DFT results

According to HSE06, LaNiGa5 [P4/mmm] has a calculated band gap of 0.0 eV.

According to r2SCAN+rVV10, rhombohedral Bi2Te3 (ε_[11-20] = -3%, uniaxial) has an energy relative to the unstrained cell of 5.267 meV/atom and a uniaxial stress, positive in tension of -1.628 GPa.

At the PBEsol+DMFT level, Ti2W [P-3m1] shows a largest lasting moment of a d shell in the paramagnet of 0.172 μB, a largest instantaneous moment of a d shell of 1.637 μB and a mass enhancement of the quasiparticles of 1.136.

At the r2SCAN+rVV10 level, NbP2 [Immm] shows a density of states within about 0.2 eV of the Fermi level of 0.143 states/eV per atom.

According to r2SCAN, Cu3RhAl4 [Cmmm] has a phonon-limited resistivity at 300 K of 9 μΩ cm.

According to HSE06, SnSi3CGe3 [Pmm2] has a lowest optical phonon at the zone centre (negative if imaginary) of 98.81 cm⁻¹.

At the BLYP level, ZrSc7Sb4 [I-42m] shows a density of states within about 0.4 eV of the Fermi level of 0.884 states/eV per atom.

According to r2SCAN, CrB-type YGe [Cmcm] has a density of states within about 0.2 eV of the Fermi level of 0.456 states/eV per atom and a mean Fermi velocity of 4.974 10⁵ m/s.

According to rVV10, B2BrI5 [Pm] (at 2 GPa) has a lowest optical phonon at the zone centre (negative if imaginary) of 39.02 cm⁻¹.

At the BEEF-vdW level, Li4CuNCl2 [Immm] shows an energy of formation of -1.1 eV/atom.

At the MS2 level, Mo2O3 [R-3c] shows a density of states within about 0.4 eV of the Fermi level of 0.168 states/eV per atom.

At the PET-OMAD-S (machine-learned potential) level, NbO [Pm-3m] (external pressure of 5 GPa) shows a volume of 12 Å³/atom. Experimentally, NbO (Pm-3m) at ambient pressure has a volume of 12.44 Å³/atom (diffraction).

At the r2SCAN level, AgSnGaF6 [P312] ((11-20) biaxial strain, ε = -3%) shows a strain normal to the (11-20) plane of 5.731 %.

According to HSE06, Al4NP2Sb [P-4m2] (under biaxial strain of +1.6% in the (110) plane, other dimensions fixed) has a mean distance to the nearest neighbour of 2.290 Å, a shortest distance from P to its first shell of neighbours of 2.372 Å and a longest distance from P to its first shell of neighbours of 2.374 Å.

According to PBEsol, RbKI2O6 [Pm] has a lattice constant a of 4.423 Å, a lattice constant b of 6.251 Å, a lattice constant c of 6.345 Å, a density of 4.490 g/cm³, a mean distance to the nearest neighbour of 2.064 Å and a β of the conventional cell of 90.46 °.

At the r2SCAN+D3(BJ)-ATM level, Ca2HgF6 [Immm] shows an energy of formation of -3.4 eV/atom.

According to MACE-MPA-0 (machine-learned potential), BaSrCu2As2 [P-3m1] has a volume of 24 Å³/atom.

According to rSCAN, Cs2H2SSe [Pm] has a calculated band gap of 3.3 eV.

At the AM05+U level, delafossite CuScO2 [R-3m] shows a net moment of 0.3 μB/atom.

According to HSE06, LuAu2GaS4 [I-4] has a density of 6.842 g/cm³, a mean distance to the nearest neighbour of 2.382 Å, a lattice constant a of 5.655 Å, a lattice constant c of 11.64 Å and a mean distance from the Au site to its 4 nearest neighbours of 2.527 Å.

According to PBEsol, BeCd3Se2Te2 [C2] has a mean distance from Be to its 4 nearest neighbours of 2.346 Å and a mean distance from Cd to its 4 nearest neighbours of 2.721 Å.

According to PBEsol, Pt4Cd [R-3m] has a bulk modulus of 236 GPa.

At the r2SCAN level, In3Ga2P3Sb2 [R3m] (ε_[1-100] = +3%, uniaxial) shows a mean transverse strain of -0.793 %.

At the MACE-MPA-0+D3(BJ) (machine-learned potential) level, Al2TeSe [R3m] shows a volume of 27 Å³/atom.

At the PBEsol level, In2Al3Sb5 [R3m] shows a volume of 31 Å³/atom.

According to MACE-MPA-0 (machine-learned potential), hexagonal Gd2O3 [P-3m1] has a volume of 14 Å³/atom. Measurements on Gd2O3 (Ia-3) find a volume of 15.70 Å³/atom (diffraction).

According to N12, InGaP2 [Cmmm] (at 3 GPa) has a calculated band gap of 1.3 eV. As measured, InGaP2 (phase not stated) has a band gap of 1.83 eV (p-type).

At the HSE06 level, BaSrCa2O2Te2 [P3m1] ((0001) biaxial strain, ε = +3.6%) shows a calculated smallest direct gap of 3.188 eV.

At the r2SCAN level, Fr4Br3I [Cmmm] shows a volume of 55 Å³/atom.

At the r2SCAN level, BeCd3Te4 [Amm2] shows a volume of 32 Å³/atom.

At the PBEsol+D3 level, Sr3AsP [P3m1] (remark: doubtful: it includes the strain energy of another functional's geometry) shows an energy of mixing from Sr3P2 and Sr3As2 in the P-3m1 structure of 3.234 meV/atom.

According to r2SCAN, SbTe5 [P2/m] ((001) biaxial strain, ε = +3%) has a lattice constant a of 6.017 Å, a lattice constant b of 4.409 Å, a lattice constant c of 7.706 Å, a density of 6.184 g/cm³, a mean distance to the nearest neighbour of 2.995 Å and a shortest distance from Sb to its first shell of neighbours of 3.079 Å.